* cubic perovskite lead hafnate: r2SCAN shear modulus 94 GPa, E 240 GPa
* thallium cadmium platinum sulfide (Tl2Cd2Pt3S6) [R-3m]: HSE06 calculated band gap 1.2 eV
* barium mercury oxide (BaHgO2) [P6_3/mmc]: r2SCAN cell volume per atom 23 A^3/atom; vs observed: BaHgO2 (P6322): volume 20.59 Å³/atom (diffraction)
* europium bismuth oxide (EuBiO4) [P2/c]: the Hubbard-I limit (on PBEsol, with multiplets scaled to measurement) energy to transfer an electron from the filled bands into the 4f shell 3.6 eV, rare-earth valence (Hubbard-I) 3
* As1 H3 O5 Zn1 [P1]: r2SCAN calculated band gap 4.0 eV
* rhenium nitride (Re3N) [P-6m2], nonmagnetic calculation: r2SCAN bulk modulus B 417 GPa; vs observed: Re3N (hexagonal, P-6m2): bulk modulus 395 GPa (powder, experimental bulk modulus from cited work)
* TlYI4 [P2/c]: r2SCAN mass per unit volume 4.74 g/cm3, energy relative to competing phases 11 meV atom⁻¹, cohesive energy 3.21 eV per atom
* Rb2 Si1 Te3 [C2/m]: r2SCAN cell volume per atom 42 A^3/atom